Calculated properties

As measured, HfSe2 (P-3m1) has a band gap of 1.13 eV. Within HSE06 hybrid DFT, 1T-HfSe₂ is found to have a calculated band-gap energy of 0.9 eV.

Mg₂PBr (P3m1) was studied in HSE06@PBE, where its calculated band-gap energy equals 2.6 eV.

Within HSE06 hybrid DFT, In₃P₂Sb (P3m1) (-1% biaxial strain in the (0001) plane) is found to have a calculated band-gap energy of 0.0 eV.

In the lab, unstrained SrHfO3 (cubic perovskite, Pm-3m) shows a band gap of 6.1 eV. Within HSE06@PBE, SrHfO₃ (Imma) (+1% uniaxial strain along [100]) is found to have a calculated band-gap energy of 5.8 eV.

Experiment gives unstrained CsSnCl1.5Br1.5 (alloy, Pm-3m) a band gap of 2.26 eV (diffuse reflectance). Within MS2, Cs2Sn2Cl3Br3 (Pmm2) (+2.4% biaxial strain in the (001) plane) is found to have a calculated band-gap energy of 1.1 eV.

EuTiO₃ (Pm3̄m) (+1.5% biaxial strain in the (001) plane, other dimensions held) was studied in DFT (PBEsol), where its calculated band-gap energy equals 0.0 eV.

In the lab, unstrained GaAs (sphalerite, F-43m) shows a band gap of 1.42 eV (298 K). wurtzite GaAs (P63mc) (+1.5% biaxial strain in the (0001) plane, other dimensions held) was studied in DFT (PBEsol), where its calculated band-gap energy equals 0.2 eV.

Experimentally, HfO2 (monoclinic, P21/c) at ambient pressure has a band gap of 6.0 eV (approximate). monoclinic HfO₂ (P2₁/c) (at 12 GPa) was studied in HSE06@PBE, where its calculated band-gap energy equals 6.4 eV.

Ru₃HgC (Pm3̄m) (-3% uniaxial strain along [110], other dimensions held) was studied in DFT (PBEsol), where its calculated band-gap energy equals 0.0 eV.

Within HSE06 hybrid DFT, Ge₃Si (P3m1) is found to have a calculated band-gap energy of 0.6 eV.

As measured, Ga2O3 (monoclinic, C2/m) has a band gap of 4.9 eV. CaIrO3-type Ga₂O₃ (Cmcm) was studied in DFT (PBE), where its calculated band-gap energy equals 1.2 eV.

In₃Ga₂AlP₆ (Cm) was studied in DFT-LDA, where its calculated band-gap energy equals 0.9 eV.